Computed values

Compound; Symmetry; Case; Functional; Remark; Result; observed
TiS3; P2_1/m, No. 11; substitutional strontium impurity at the titanium site (SrTi), 1 in 8; r²SCAN+D3(BJ); -; "a-axis length 5.006 angstrom; b lattice parameter 3.487 angstrom; c-axis lattice parameter 9.080 angstrom; ⟨dNN⟩ (dopant site, 8-fold coordination) 2.948 angstrom; volume change per atom 7.019 %"; -
In2GaP2Sb; Cm, No. 8; substitutional magnesium impurity at the indium site (MgIn) (next to 3 P and 1 Sb), 1 in 12; PBEsol+D3; doubtful: it includes the strain energy of another functional's geometry; substitution energy -0.5 eV; -
MnTiF6; Fm-3m, No. 225; -; WC; -; net magnetization 0.6 μ_B/atom; -
SrTiO3; Amm2, No. 38; -; rigid-ion Morse (force field); doubtful; volume 12 Å³ per atom; SrTiO3 (Pm-3m): volume 11.91 Å³/atom (diffraction)